MACE-MPA-0 (machine-learned potential) gives PbNaO2 (P4/mmm) a bulk modulus K of 79 GPa. WC predicts that Ti3AlB (Pm-3m) (uniaxially strained by -1.2% along [110]) has a density of states within about 0.2 eV of the Fermi energy of 0.612 states/eV per atom. GLLB-SC predicts that GaAl2N3 (P-3m1) ((10-10) in-plane biaxial strain of +3.6%) has a theoretical band gap of 3.93 eV. Experimentally, GaAl2N3 (alloy, P63mc) has a band gap of 4.87 eV (film, optical transmittance and reflectance). PBE+D4 predicts that ordered K0.5Li0.5Te (P63/mmc) has a lowest q = 0 optical phonon frequency ν_opt (minus sign if imaginary) of -44.39 1/cm. GGA-PBEsol gives HfVMo2 (P2/m) a density of states within about 0.2 eV of the Fermi energy of 1.114 states/eV per atom and a ⟨v_F⟩ of 3.916 10⁵ m/s. SevenNet-0 (machine-learned potential) predicts that ordered Na0.5Li0.5NbSe3 (R32) has an atomic volume of 24.7 Å3/atom. GGA-PBE gives TiNbN2 (P4/mmm) an atomic volume of 10.3 Å3/atom. GGA-PBEsol gives ordered Ge0.75Si0.25O2 (C2) (under biaxial strain of +2% in the (001) plane, other dimensions fixed) an electron effective mass of 0.52 m_e. PET-OMAD-S (machine-learned potential) gives hcp Hf (P63/mmc) (+2% uniaxial strain along [11-20]) a ΔE vs. the undeformed cell of 2.728 meV/atom and a longitudinal stress in uniaxial tension (+) or compression (−) of 1.988 GPa. PET-MAD-S 1.6 (machine-learned potential) predicts that La4Zr3O12 (R-3) ((10-10) in-plane biaxial strain of -0.8%) has a ΔE vs. the undeformed cell of 1.274 meV/atom and an average in-plane stress (σ_xx + σ_yy)/2 (tensile > 0) of -1.898 GPa. r²SCAN predicts that TiTaNb2Co8 (R3m) has a lattice parameter along the a axis of 4.699 Å, a lattice parameter c of 23.04 Å, a volumetric mass density of 10.02 g/cc and a mean nearest-neighbour distance of 2.453 Å. SCAN gives Sc2In (P63/mmc) a density of states within about 0.2 eV of the Fermi energy of 1.246 states/eV per atom.